DFT results

## NaMnCl$_{3}$ (space group Pnma)
r2SCAN+U results
volume: 22.1 Å^3/atom
expt.: NaMnCl3 (R-3): volume = 23.36 Å³/atom (diffraction)

## Na2RuTaO6 (space group P21/c)
r2SCAN meta-GGA results
volume: 11.2 Å^3/atom

## Ca$_{2}$YNbO$_{6}$ (space group P2$_{1}$/c)
DFT (PBE) results
volume: 13.3 Å^3/atom

## MnRu2O6 (space group P42/mnm)
r2SCAN+U results
volume: 10.3 Å^3/atom

## Bi$_{2}$HgSe$_{4}$ (space group C2/m)
r2SCAN+rVV10 results
volume: 30.4 Å^3/atom

## FeS16 (space group P-4)
DFT (PBE) results
volume: 57.8 Å^3/atom

## Cs$_{4}$NiO$_{5}$ (space group P$\bar{1}$)
r2SCAN+U results
volume: 24.5 Å^3/atom

## Mo$_{3}$Ir (space group Pm$\bar{3}$n)
r2SCAN meta-GGA results
volume: 15.3 Å^3/atom